DFT results

crystal & space group & system & method & remark & volume [Å³ per atom] & experiment \\
\hline
scandium indium aluminum oxide ScIn$_{2}$AlO$_{6}$ & C2/m & - & GGA-PBEsol & - & 11.0 & - \\
NbPd2P2 & P-3m1 & - & r²SCAN & - & 15.8 & - \\
Na$_{3}$AsS$_{4}$ & Pmn2$_{1}$ & - & GGA-PBEsol & - & 26.9 & - \\
Ag2TeI4 & I4/m & +0.8% biaxial strain in the (100) plane & GFN1-xTB (tight binding) & - & 35.7 & - \\
Sc$_{2}$SiO$_{5}$ & Cmc2$_{1}$ & - & r²SCAN & - & 11.5 & - \\
AuZn intermetallic & P4/nmm & - & SG4 & - & 15.7 & AuZn (Pm-3m): volume = 16.23 Å³/atom (diffraction) \\
ZnTaPt2 & Pmm2 & - & GGA-PBEsol & - & 15.3 & - \\
SnSb$_{2}$O$_{6}$ & C2/c & - & PET-OMAD-S (machine-learned potential) & - & 12.8 & - \\
strontium magnesium bismuth antimonide Sr$_{2}$Mg$_{4}$Bi$_{3}$Sb & Amm2 & - & HSE & - & 30.6 & - \\
LiSnN & P63mc & - & GGA-PBEsol & - & 14.9 & - \\
strontium indium oxide Sr$_{3}$InO & Pm$\bar{3}$m & - & HSE & - & 28.3 & - \\
CsSiTe$_{3}$ & P$\bar{1}$ & - & DFT-LDA & doubtful: it relaxed to a cell whose proportions differ from the given one's by over 8% & 36.5 & - \\
tantalum phosphide TaP & Pnma & - & r²SCAN & - & 16.2 & - \\
BaLa intermetallic & P$\bar{6}$m2 & - & HSEsol & - & 45.8 & - \\
AgTi$_{4}$ intermetallic & I4/mmm & - & EAM (force field) & - & 17.9 & - \\
PbSnSSe & P2/m & - & optB88-vdW & - & 27.4 & - \\
InGa$_{2}$BSb$_{4}$ & Pm & - & GGA-PBEsol & - & 27.0 & - \\
CdGeO$_{3}$ & R$\bar{3}$c & - & WC & - & 10.6 & CdGeO3 (C2/c): volume = 13.41 Å³/atom (diffraction) \\
barium sodium gold fluoride BaNaAuF$_{6}$ & C2 & - & HSE & - & 17.9 & - \\
gallium niobium oxide GaNbO$_{4}$ & F$\bar{4}$3m & - & WC & - & 25.0 & GaNbO4 (C2): volume = 12.59 Å³/atom (diffraction) \\
In$_{4}$PAsSb$_{2}$ & R3m & pressurized to 0.5 GPa & GGA-PBEsol & - & 30.3 & - \\
Rb$_{2}$Li$_{2}$Cd$_{2}$SeS$_{3}$ & C2 & - & GGA-PBEsol & - & 24.2 & - \\
scandium zirconium fluoride ScZrF$_{6}$ & Fm$\bar{3}$m & - & SevenNet-0 (machine-learned potential) & - & 18.5 & - \\
aluminum antimonide AlSb & P6$_{3}$/mmc & under biaxial strain of -2% in the (0001) plane & DFT-LDA & - & 22.4 & unstrained AlSb (F-43m): volume = 28.86 Å³/atom (diffraction) \\
RhLiCu$_{4}$ intermetallic & F$\bar{4}$3m & - & r²SCAN & - & 12.5 & - \\
Ga$_{2}$Al$_{2}$As$_{3}$Sb & Cmm2 & +2% [010] uniaxial strain & GGA-PBEsol & - & 24.5 & - \\
H$_{2}$GaBr$_{5}$ & P1 & - & optB88-vdW & - & 27.1 & - \\
Pt$_{6}$CdAg$_{3}$ intermetallic & Pm & under biaxial strain of +2.25% in the (010) plane & HSE & - & 16.5 & - \\
cesium silver lead fluoride CsAgPbF$_{6}$ & P312 & - & BEEF-vdW & - & 24.0 & - \\
BaLaS$_{2}$F & P4/nmm & under biaxial strain of +0.5% in the (100) plane & r2SCAN+D4 & - & 26.1 & - \\
AgSiSb & R3m & - & GGA-PBEsol & - & 27.7 & - \\
cesium copper fluoride Cs$_{3}$CuF$_{6}$ & P$\bar{1}$ & - & SevenNet-l3i5 (machine-learned potential) & doubtful & 21.3 & - \\